DFT results

C10H6Cl2N2S2 (P-1) | PBEsol+D3(BJ) | mean atomic volume: 11.4 Å³/atom; vs experiment: volume 12.72 Å³/atom (153 K, diffraction)
LaRuPbSi (P21/m) | PET-OMat-S (machine-learned potential) | mean atomic volume: 22.7 Å³/atom